Calculated properties

DFT-PBEsol predicts that spinel ZnGa₂O₄ (Fd-3m, cubic) (under uniaxial strain of -1.5% in the [111] direction, other dimensions fixed) has a lowest optical phonon at the zone centre (negative if imaginary) of 126.0 cm⁻¹, a mean electronic relative permittivity of 4.210, a long-wavelength refractive index (mean over directions) of 2.052 and a birefringence (extraordinary less ordinary index) of -0.011. Experimentally, unstrained ZnGa2O4 (Fd-3m) has an electronic permittivity of 3.78 (single crystal, infrared ellipsometry). Experimentally, unstrained ZnGa2O4 (spinel, Fd-3m) has a refractive index of 2.074 (single crystal, at 300 nm, ellipsometry). DFT-PBEsol gives Ac₄N₂O₂BrCl (C222, orthorhombic) (remark: doubtful: the cell and its end members may not have kept one structure) an energy of mixing from Ac2NOBr and Ac2NOCl in the I-4m2 structure of 1.263 meV/atom. rMGGAC predicts that LiSr₂NS (P4/mmm, tetragonal) (fixed LiCa₂NS cell) (remark: doubtful: so small a gap may close between the k-points) has an onset of strong absorption (10 per μm) of 2.506 eV, a reflectance at 589 nm of 19.49 %, a refractive index at 589 nm of 2.546, an extinction coefficient at 589 nm of 0.274, a refractive index at 193 nm of 2.032 and an extinction coefficient at 193 nm of 1.171. PBEsol+SOC predicts that SiC (P-4m2, tetragonal) has a density of states within about 0.2 eV of the Fermi level of 0.241 states/eV per atom. BEEF-vdW predicts that V5Pt (Cmmm) has a density of states within about 0.2 eV of the Fermi level of 0.886 states/eV per atom. DFT-PBEsol gives IrPtNi₂Ge₂ (P4mm, tetragonal) a volume of 13.2 Å³ per atom. DFT-PBEsol gives B3AlN3As (Amm2) (at 1.5 GPa) (remark: without LO-TO splitting) a top optical phonon of 1240 cm⁻¹. DFT-HSE06 gives SrGeSn₂O₆ (Imm2, orthorhombic) a theoretical smallest direct gap of 3.624 eV. PET-OMAD-S (machine-learned potential) gives YScCu₂Ga₂ (P-3m1, trigonal) a lowest optical phonon at the zone centre (negative if imaginary) of 63.45 cm⁻¹. DFT-PBEsol gives Ag₂CdSiSe₃Te (Cm, monoclinic) (ε_biax = -3% in the (100) plane) a volume of 25.4 Å³ per atom. SOGGA predicts that LaAgMgIn4 (P4/mmm) has a volume of 24.3 Å³ per atom. DFT-PBEsol predicts that NaMoTl₂F₆ (Fm-3m, cubic) has a net moment of 0.30 μB per atom. DFT-r2SCAN gives Na₂InGaTe₄ (I-42m, tetragonal) a volume of 36.2 Å³ per atom. DFT-PBEsol gives ZnO (F-43m) (-1.6% biaxial strain in the (110) plane) an energy relative to the unstrained cell of 4.669 meV/atom and a mean in-plane stress, positive in tension of -3.275 GPa. M08-HX gives CdIn₄P₄Se (R3m, rhombohedral) a theoretical smallest direct gap of 3.387 eV. DFT-PBEsol gives CsRbTeF6 (P3) (+0.5% biaxial strain in the (0001) plane) a lowest optical phonon at the zone centre (negative if imaginary) of 37.98 cm⁻¹, a mean electronic relative permittivity of 2.470, a long-wavelength refractive index (mean over directions) of 1.572 and a birefringence (extraordinary less ordinary index) of -0.053.